CsNaGeF6 [P312]
functional: PBEsol
second-order elastic constant C33: 30.90 GPa
second-order elastic constant C44: 11.55 GPa
ν (Hill average): 0.331
longitudinal sound velocity v_l (polycrystalline): 3.241 km s⁻¹
transverse elastic wave velocity in the polycrystal: 1.629 km s⁻¹
elastic Debye temperature θ_D: 204.3 K

Al2SbP [I-42d], at 0.5 GPa
functional: HSE06
volumetric change: -0.776 %

CuAu-ordered CuInS2 [P-4m2], under uniaxial strain of +1% in the [110] direction
functional: PBEsol
theoretical band-gap energy: 0.00 eV
lab value: unstrained CuInS2 (chalcopyrite, I-42d): band gap = 1.53 eV

CrPdP [P-62m], spin-parallel state
functional: PBEsol
electronic DOS in a window of about ±0.2 eV centered on the Fermi energy: 0.398 states/eV per atom
spin polarization near the Fermi level: 55.44 %
maximum site-projected spin moment: 2.801 Bohr magnetons

ScIn2Ga2N5 [Imm2]
functional: vdW-DF-C09
theoretical E_g^dir: 0.866 eV

CsPuCO5 [P63/mmc]
functional: r2SCAN
second-order elastic constant C44: 18.36 GPa
maximum site-projected spin moment: 2.438 Bohr magnetons
ν (Hill average): 0.228
longitudinal sound velocity v_l (polycrystalline): 3.333 km s⁻¹
transverse elastic wave velocity in the polycrystal: 1.979 km s⁻¹
elastic Debye temperature θ_D: 253.8 K

FePdS2 [P-6m2], at a pressure of 16 GPa
functional: BEEF-vdW
electronic DOS in a window of about ±0.2 eV centered on the Fermi energy: 0.762 states/eV per atom
avg. Fermi velocity v_F: 3.017 10⁵ m/s

Ta2Pd2AlIn [P-4m2]
functional: SevenNet-l3i5 (machine-learned potential)
average volume per atom: 19.2 Å3/atom

Ag6TaNbS8 [P-4m2]
functional: HSE06
lattice constant a: 8.669 angstrom
lattice parameter c: 6.128 angstrom
crystallographic density D_x: 4.246 g/cc
⟨d_NN⟩: 2.405 angstrom

Co5Ni [Cmmm], under uniaxial strain of +0.8% in the [100] direction
functional: PBEsol+DMFT
largest lasting magnetic moment of any d shell in the paramagnetic regime: 0.949 Bohr magnetons
largest instantaneous d-electron local moment: 1.664 Bohr magnetons
quasiparticle mass renormalization: 2.484

C4H8N2O4 [C2/m]
functional: optPBE-vdW
average volume per atom: 9.5 Å3/atom
lab value: volume = 9.35 Å³/atom (diffraction)

Co3Pt3NiSn [Amm2]
functional: r2SCAN
remark: doubtful
electronic DOS in a window of about ±0.2 eV centered on the Fermi energy: 0.707 states/eV per atom

Ba3IrO6 [C2/m]
functional: PBEsol
magnetic moment per atom: 0.30 μB/atom

ReMoO6 [P4/mmm]
functional: SevenNet-l3i5 (machine-learned potential)
lowest zone-centre optic mode frequency (negative when imaginary): -189.2 1/cm

HfTiMo2N2 [Pm]
functional: r2SCAN
shortest N–neighbor distance in the first coordination shell: 2.091 angstrom
maximum first-shell bond length around nitrogen: 2.214 angstrom

BaSrCrSnO6 [F-43m], +3% biaxial (001) strain at constant perpendicular cell length
functional: PBEsol+DMFT
largest lasting magnetic moment of any d shell in the paramagnetic regime: 2.014 Bohr magnetons
largest instantaneous d-electron local moment: 2.347 Bohr magnetons